Computed values

PW91+SOC gives alpha-germanium telluride a theoretical band gap of 0.32 eV. In the lab, it shows an optical gap of 0.8 eV (crystalline, approximate absorption edge, probably Burstein-shifted above the true gap).

HSE06@PBE predicts that Mg$_{2}$HfGeO$_{6}$ (R3) (+0.75% equibiaxial strain in (0001)) has a theoretical band gap of 5.31 eV.

LAK predicts that ScAuGa (P6$_{3}$mc) (-0.8% equibiaxial strain in (0001)) has a theoretical band gap of 0.00 eV.

rSCAN predicts that In$_{4}$P$_{3}$As (Cm) (+1.5% equibiaxial strain in (001)) has a theoretical band gap of 0.62 eV.

PBEsol gives TiVMnFe (P4mm) (external pressure of 5 GPa) a theoretical band gap of 0.00 eV.

r²SCAN+D3(BJ) predicts that NaSr$_{2}$SiI (P4mm) (remark: doubtful: the gap is so narrow that the bands may be crossed or inverted) has a theoretical band gap of 0.14 eV.

BLYP gives silica (Fddd) a theoretical band gap of 5.51 eV. Experimentally, SiO2 (phase not stated) has a band gap of 8.6 eV.

GFN1-xTB (tight binding) predicts that titanium dioxide(B) (-1.5% equibiaxial strain in (001)) has a theoretical band gap of 2.10 eV. In the lab, TiO2 (TiO2 (B), C2/m) shows a band gap of 3.0 eV (n-type).

LAK gives NiAl$_{2}$ (Cmcm) a theoretical band gap of 0.00 eV.

vdW-DF-cx gives Rb$_{2}$Ni$_{3}$S$_{4}$ (Fmmm) (-0.75% uniaxial deformation along [010]) a theoretical band gap of 0.61 eV.

r2SCAN predicts that CdS (F-43m) (on the lattice of CdSe) has a theoretical band gap of 1.22 eV. Experiment gives unstrained CdS (wurtzite, P63mc) a band gap of 2.5 eV (bulk).

GW (G₀W₀@PBE) gives rock-salt NaBr (Fm-3m) a theoretical band gap of 6.55 eV. Measurements on it find an optical gap of 6.7 eV (lowest absorption peak).